MnNbP2 (P-3m1) by GGA-PBE → volume per atom 14.5 A^3/atom
V2NbN3 (P-6) by GGA-PBEsol → theoretical Eg 0.00 eV
NaCl-type LuS by revPBE → DOS within ~0.2 eV of EF 0.431 states/eV per atom, mean Fermi speed 8.947 10⁵ m/s
B11 TiCu, +0.75% (110) biaxial strain by LDA (VWN) → DOS within ~0.2 eV of EF 0.605 states/eV per atom, mean Fermi speed 3.853 10⁵ m/s
VTaCN (P3m1) by GGA-PBEsol → theoretical Eg 0.00 eV
Hf4BNS2 (P-3m1) by PET-OMat-S (machine-learned potential) → enthalpy of formation -1.38 eV atom⁻¹
NbVN2 (Ama2) by LDA (remark: doubtful: it includes the strain energy of another functional's geometry) → configurational energy (P-6m2 ordering taken as zero) -19.06 meV per atom
Mg3B2S6 (Pnnm) by MACE-MPA-0 (machine-learned potential) → lowest zone-center optical phonon frequency (negative if imaginary) 68.64 1/cm
Se (Pmma), +3% biaxial strain in the (001) plane by r2SCAN+D3(BJ) (remark: doubtful) → E(ε) − E(0) 18.08 meV per atom
LiTaO3 (Pm-3m) by GGA-PBE → density 6.302 g/cm³, average distance from each atom to its closest neighbor 2.145 Å, cell length a 3.961 Å, average Li-site bond length (12 nearest neighbors) 2.801 Å [observed: LiTaO3 (3m, R3c): density = 7.45 g/cm³ (single crystal)]
Ca2HfVO6 (P4/mmm), on the lattice of Ca2TiVO6 by GGA-PBEsol (remark: doubtful) → total DOS at the Fermi energy 0.273 states/eV per atom, largest local magnetic moment (spin contribution) 0.456 Bohr magnetons
SnBiSbS4 (I-4m2) by GGA-PBE → cell length a 5.669 Å, c lattice constant 11.28 Å, density 5.294 g/cm³, average distance from each atom to its closest neighbor 2.778 Å, minimum first-shell coordination distance d_min of S 2.724 Å, distance from S to its farthest first-shell neighbor 2.914 Å
SnSi2O6 (C222), ε_[010] = +2%, uniaxial by GGA-PBE → E(ε) − E(0) 1.013 meV per atom, uniaxial stress (tension positive) 1.011 GPa
MgSn5O6 (Cm) by r2SCAN+D3(BJ) → volume per atom 17.0 A^3/atom
GeBi4Te7 (P-3m1), +1.5% biaxial strain in the (0001) plane by GFN1-xTB (tight binding) → E(ε) − E(0) 1.973 meV per atom, avg. in-plane stress (+ = tension) 0.720 GPa
NiCuSe2S2 (P2/m) by r²SCAN → DOS within ~0.2 eV of EF 0.525 states/eV per atom
TiV4Mo (F-43m), ε_[001] = -0.8%, uniaxial by GGA-PBEsol → volume per atom 14.0 A^3/atom
LiRh (P-6m2), on the lattice of LiPt by GGA-PBE → DOS within ~0.2 eV of EF 1.006 states/eV per atom, Drude ħω_p (rms average over x, y and z) 6.703 eV, intraband plasma energy for polarisation parallel to the basal plane 8.188 eV, orientation-averaged ρλ product 7.290 10⁻¹⁶ Ω m², resistivity–mean free path product in the basal plane 4.900 10⁻¹⁶ Ω m²
In (R-3m) by MACE-MPA-0 (machine-learned potential) (remark: doubtful) → volume per atom 27.2 A^3/atom [observed: In (I4/mmm): volume = 26.14 Å³/atom (diffraction)]
Heusler LuCu2In by vdW-DF-cx → volume per atom 16.9 A^3/atom [observed: volume = 17.24 Å³/atom (diffraction)]
Sc2Ge2Se5, atomically thin sheet, under an in-plane biaxial strain of +1% by GGA-PBE → ionization potential 5.82 eV
Mn2Fe2PdNi11 (Amm2), +1% biaxial strain in the (100) plane by GGA-PBEsol → volume per atom 11.1 A^3/atom
Cs4Si3Te3 (Fmm2) by LAK → DOS within ~0.2 eV of EF 0.312 states/eV per atom
CdBr2, atomically thin sheet by r²SCAN → ionization potential 7.63 eV
RuFe (Pm-3m) by GGA-PBE → DOS within ~0.2 eV of EF 1.390 states/eV per atom, mean Fermi speed 3.759 10⁵ m/s, spin polarisation near the Fermi level -12.54 %, Hill shear modulus 93.96 GPa, E_Hill 246.2 GPa, elastic stiffness c11 276.9 GPa
TiYAl2O6 (P4/mmm), under 20 GPa by LDA → net spin moment 0.10 Bohr magnetons per atom
L10 MnNi (P4/mmm) by GGA-PBE (remark: doubtful: the run may have ended in a false, metastable or unconverged electronic or spin state) → cell length a 2.545 Å, c lattice constant 3.602 Å, density 8.090 g/cm³, average distance from each atom to its closest neighbor 2.545 Å, minimum first-shell coordination distance d_min of Mn 2.545 Å, distance from Mn to its farthest first-shell neighbor 2.546 Å [observed: a = 2.6, c = 3.55 Å (L1_0, small primitive tetragonal cell)]
GaYSb2 (P3m1) by MACE-MPA-0 (machine-learned potential) → volume per atom 35.4 A^3/atom
AuCdSn2 (P-6m2) by GGA-PBE → enthalpy of formation -0.05 eV atom⁻¹
B2 CoFe (Pm-3m), +2.4% uniaxial strain along [001] by GGA-PBE → theoretical Eg 0.00 eV [observed: unstrained CoFe (phase not stated): band gap = 0 eV (metallic, no gap)]
kyanite (Al2SiO5), under 1.5 GPa by mBJ → me* 0.45 m₀
Zn2Al2O5 (P63/mmc) by HSE06 → theoretical direct gap Eg,dir 3.884 eV